DFT results

Task: estimate the BEEF-vdW result for trigonal CsLiGeF6 (P312) (-1.5% biaxial strain in the (0001) plane).
Answer: calculated smallest direct gap 5.839 eV

Task: estimate the HSE06 result for orthorhombic ZnCdHfO4 (Amm2).
Answer: calculated band gap 3.3 eV

Task: estimate the r2SCAN result for Pt3Mg (Pm-3m).
Answer: energy of formation -0.6 eV/atom
In the lab, Pt3Mg (Pm-3m) shows a formation enthalpy of -178 kJ/mol (at 298 K, by solution calorimetry).

Task: estimate the r2SCAN result for tetragonal TiNb3C2N2 (I4/mmm).
Answer: energy of formation -1.1 eV/atom